First-principles data

PBEsol+U gives MgVO2 (C2/m) (+1% uniaxial strain along [100]) a max. atomic spin moment m$_{s}$ of 2.617 μB.
PBEsol gives TiReSeTe3 (P3m1) (remark: doubtful) a max. atomic spin moment m$_{s}$ of 0.057 μB.
LDA+U gives FeSnF$_{6}$ (R$\bar{3}$) a max. atomic spin moment m$_{s}$ of 3.761 μB.
Measurements on NiO (NaCl type) find an ordered moment of 1.8 μB (for Ni, low temperature, neutron diffraction). AM05 gives nickel oxide (Cmcm) a max. atomic spin moment m$_{s}$ of 1.126 μB.
LDA predicts that NaLi$_{2}$MoF$_{6}$ (R$\bar{3}$) (under uniaxial strain of +3% in the [0001] direction) has a max. atomic spin moment m$_{s}$ of 2.506 μB.
Experiment gives Fe3O4 (Fd-3m) at ambient pressure an ordered moment of 3.6 μB (single crystal, for Fe, 298 K, B (octahedral) site, possibly 1.2% Ti, room temperature uncertain). PBEsol predicts that magnetite (iron(II,III) oxide) (Fd$\bar{3}$m) (5 GPa) (remark: doubtful: the run may have ended in a false, metastable or unconverged electronic or spin state) has a max. atomic spin moment m$_{s}$ of 3.114 μB.
Measurements on CoAs2O6 (P-31m) find an ordered moment of 2.66 μB (for Co, low-temperature neutron powder diffraction). r²SCAN+rVV10 gives CoAs$_{2}$O$_{6}$ (P$\bar{3}$1m) (remark: not the ground state) a max. atomic spin moment m$_{s}$ of 2.693 μB.
In experiments on unstrained BiFeO3 (perovskite, R3c), the ordered moment is 3.7 μB (for Fe, neutron diffraction). MS-B86bl predicts that alpha-bismuth ferrite (under biaxial strain of +2% in the (10$\bar{1}$0) plane, other dimensions fixed) has a max. atomic spin moment m$_{s}$ of 3.922 μB.
r²SCAN+rVV10 predicts that Sr$_{2}$MnSO$_{6}$ (Fm$\bar{3}$m) (remark: not the ground state) has a max. atomic spin moment m$_{s}$ of 4.301 μB.
HSE06 predicts that GdGeO (C2/m) (in the GdSiO lattice) has a max. atomic spin moment m$_{s}$ of 6.933 μB.
HSE06 gives Rb$_{2}$TaMnF$_{6}$ (Fm$\bar{3}$m) a max. atomic spin moment m$_{s}$ of 4.444 μB.
PBEsol+D3(BJ) predicts that oxygen (P4$_{2}$/mnm) (remark: doubtful: it relaxed to a cell whose proportions differ from the given one's by over 8%) has a max. atomic spin moment m$_{s}$ of 0.624 μB.